ordered W<sub>0.5</sub>Mo<sub>0.5</sub>Te<sub>2</sub> in P2<sub>1</sub>/m, no. 11 (-2.4% uniaxial strain along [010]) was studied in r2SCAN+D3(BJ), where its volume equals 26 Å³/atom.
rock-salt KF was studied in MACE-MPA-0+D3(BJ) (machine-learned potential), where its volume equals 19 Å³/atom. Experimentally, KF (Fm-3m) has a volume of 19.11 Å³/atom (diffraction).
Within PBE+D3(BJ), SiAsCl in Ima2, no. 46 (at 1.5 GPa) is found to have a volume of 24 Å³/atom.
Sr7CaTi8O24 in Pm-3m (-1% biaxial strain in the (111) plane) was studied in PBE, where its volume equals 12 Å³/atom.
Within r2SCAN, Y<sub>2</sub>STe<sub>2</sub> in P-6m2, no. 187 is found to have a volume of 34 Å³/atom.
Within LDA, GeTiO<sub>4</sub> in Cmmm, no. 65 is found to have a volume of 10 Å³/atom.
Within PET-MAD-S 1.6+D3(BJ) (machine-learned potential), YScGaN3 in Cm is found to have a volume of 12 Å³/atom.
Within LDA, TlSe-type TlInS<sub>2</sub> in I4/mcm, no. 140 is found to have a volume of 24 Å³/atom. When TlInS2 (P63/mmc) is measured, the volume is 23.43 Å³/atom (diffraction).
Within MACE-MPA-0 (machine-learned potential), WRuIr2O8 in Pmmm is found to have a volume of 11 Å³/atom.
ordered AlP<sub>0.75</sub>As<sub>0.25</sub> in Amm2, no. 38 (-1.2% biaxial strain in the (001) plane) was studied in PET-OMat-S (machine-learned potential), where its volume equals 21 Å³/atom.
In2S3 in R-3m (+0.75% biaxial strain in the (0001) plane) was studied in LDA, where its volume equals 21 Å³/atom. Experiment gives unstrained In2S3 (R-3c) a volume of 21.83 Å³/atom (diffraction).
Within GFN1-xTB (tight binding), ordered PtS<sub>0.5</sub>Se<sub>1.5</sub> in P2/m, no. 10 (-1.5% uniaxial strain along [010]) is found to have a volume of 18 Å³/atom.
Sn2SeTe in R-3m was studied in PBE, where its volume equals 31 Å³/atom.
ordered In0.25Ga0.25Al0.5Sb in P-4m2, No. 115 was studied in RPBE, where its volume equals 33 Å³/atom.
Within AM05, La<sub>4</sub>Se<sub>3</sub>S<sub>2</sub>O<sub>2</sub> in Amm2, no. 38 (at 1 GPa) is found to have a volume of 24 Å³/atom.
Within PBE, WC-type NbN (at 10 GPa) is found to have a volume of 11 Å³/atom. As measured, NbN (P-6m2) at ambient pressure has a volume of 10.44 Å³/atom (diffraction).